Simulation summary

CsRbSnI6 (F-43m) by PET-OMAD-S+D3(BJ) (machine-learned potential) (remark: without LO-TO splitting) → highest-frequency Γ mode without LO–TO splitting 168 cm-1
orthorhombic Sc2ZrGeO7 (Cmc21) by SevenNet-l3i5+D3(BJ) (machine-learned potential) (remark: without LO-TO splitting) → highest-frequency Γ mode without LO–TO splitting 784 cm-1
WSSe, isolated sheet, +0.8% biaxial strain in its plane by GFN1-xTB (tight binding) (remark: without LO-TO splitting) → highest-frequency Γ mode without LO–TO splitting 418 cm-1
trigonal TiSiC2 (P3m1) by MACE-MPA-0 (machine-learned potential) (remark: without LO-TO splitting) → highest-frequency Γ mode without LO–TO splitting 637 cm-1
2H delafossite CuInO2, -3.6% biaxial strain in the (0001) plane, other dimensions held by LDA (remark: without LO-TO splitting) → highest-frequency Γ mode without LO–TO splitting 800 cm-1 [expt.: unstrained CuInO2 (3-layer polytype, R-3m): highest zone-centre phonon = 678 cm⁻¹ (powder, Raman)]
hexagonal ordered Ge1.5Si1.5N4 (P-6) by PET-OMAD-S (machine-learned potential) (remark: without LO-TO splitting) → highest-frequency Γ mode without LO–TO splitting 969 cm-1
tetragonal Ba2SrPBi (P4/mmm) by MACE-MPA-0 (machine-learned potential) (remark: without LO-TO splitting) → highest-frequency Γ mode without LO–TO splitting 179 cm-1
Hg3STe2 (I-4m2) by PBE (remark: without LO-TO splitting) → highest-frequency Γ mode without LO–TO splitting 195 cm-1
SnO (tin oxide), isolated sheet, -0.8% biaxial strain in its plane by PBE+D3 (remark: without LO-TO splitting) → highest-frequency Γ mode without LO–TO splitting 546 cm-1
tetragonal SnGe3Se3Te (P4/mmm) by MACE-MPA-0 (machine-learned potential) (remark: without LO-TO splitting) → highest-frequency Γ mode without LO–TO splitting 154 cm-1
rhombohedral InAlPSb (R3m), +2% biaxial strain in the (0001) plane, other dimensions held by r2SCAN (remark: without LO-TO splitting) → highest-frequency Γ mode without LO–TO splitting 403 cm-1
monoclinic KCuH2O2 (Pm) by SevenNet-0 (machine-learned potential) (remark: without LO-TO splitting) → highest-frequency Γ mode without LO–TO splitting 3697 cm-1